Q: What does HSE give for HfVGa (Imma, No. 74)?
A: The density of states within about 0.2 eV of the Fermi level is 0.680 states/eV per atom.

Q: What does r2SCAN-L give for VTaP2 (P-3m1, No. 164) (at the lattice parameters of VWP2)?
A: The density of states within about 0.2 eV of the Fermi level is 0.515 states/eV per atom.

Q: What does LDA give for MoS2 (P42/mnm)?
A: The density of states within about 0.2 eV of the Fermi level is 0.641 states/eV per atom.

Q: What does vdW-DF2 give for BaCuBi (P-6m2, No. 187)?
A: The density of states within about 0.2 eV of the Fermi level is 0.083 states/eV per atom.

Q: What does HSE give for Ti2PtAl5 (Cmmm)?
A: The density of states within about 0.2 eV of the Fermi level is 0.305 states/eV per atom.

Task: estimate the GGA-PBEsol result for PtRh (P-6m2).
Answer: density of states within about 0.2 eV of the Fermi level 2.054 states/eV per atom, mean Fermi velocity 3.021 10⁵ m/s, Drude plasma energy (mean over directions) 7.425 eV, Drude plasma energy (in the basal plane) 7.280 eV, Drude plasma energy (along c) 7.705 eV and resistivity times mean free path, ρλ (mean over directions) 3.941 10⁻¹⁶ Ω m²

Task: estimate the rev-vdW-DF2 result for PbCdSn2Sb4 (I-4) (+1.6% biaxial strain in the (001) plane).
Answer: density of states within about 0.2 eV of the Fermi level 0.393 states/eV per atom

Task: estimate the TASK result for Pb4HgS3Se2 (I4mm, No. 107).
Answer: density of states within about 0.2 eV of the Fermi level 0.034 states/eV per atom

Task: estimate the MS-B86bl result for SrYGa (P4/nmm, No. 129).
Answer: density of states within about 0.2 eV of the Fermi level 0.538 states/eV per atom

Task: estimate the WC result for WMoSn (I4/mmm, No. 139) (-0.5% isotropic strain within the (001) plane).
Answer: density of states within about 0.2 eV of the Fermi level 0.345 states/eV per atom

Q: What does HSE give for OsB (Immm)?
A: The density of states within about 0.2 eV of the Fermi level is 0.171 states/eV per atom and the mean Fermi velocity is 10.06 10⁵ m/s.

Q: What does r²SCAN give for LaGa3Al (I4mm, No. 107)?
A: The density of states within about 0.2 eV of the Fermi level is 0.331 states/eV per atom, the Drude plasma energy (mean over directions) is 5.013 eV, the Drude plasma energy (in the basal plane) is 5.768 eV, the Drude plasma energy (along c) is 2.973 eV, the resistivity times mean free path, ρλ (mean over directions) is 16.73 10⁻¹⁶ Ω m² and the resistivity times mean free path, ρλ (in the basal plane) is 13.22 10⁻¹⁶ Ω m².

Q: What does GGA-PBEsol give for LuRu2P2 (I4/mmm)?
A: The density of states within about 0.2 eV of the Fermi level is 0.367 states/eV per atom, the shear modulus (Hill average) is 107.1 GPa, the Young's modulus (Hill average) is 271.6 GPa, the elastic constant C11 is 347.4 GPa, the elastic constant C12 is 137.1 GPa and the elastic constant C13 is 115.2 GPa.

Q: What does GGA-PBEsol give for L12 NbRh3 (-3% isotropic strain within the (110) plane)?
A: The density of states within about 0.2 eV of the Fermi level is 0.536 states/eV per atom, the mean Fermi velocity is 5.451 10⁵ m/s, the energy relative to the unstrained cell is 50.00 meV/atom and the mean in-plane stress, positive in tension is -19.48 GPa.

Task: estimate the GGA-PBEsol result for In3BN2As2 (Cm, No. 8) (at the lattice parameters of Ga3BN2As2).
Answer: density of states within about 0.2 eV of the Fermi level 0.152 states/eV per atom

Q: What does HSE give for ScCo2Sn (Fm-3m) (+3% biaxial strain in the (001) plane)?
A: The density of states within about 0.2 eV of the Fermi level is 0.445 states/eV per atom, the spin polarisation near the Fermi level is -55.64 % and the largest spin moment on one atom is 1.852 μB.
Experiment gives unstrained ScCo2Sn (Fm-3m) an ordered moment of 0.55 μB (for Co, magnetization at 5 K).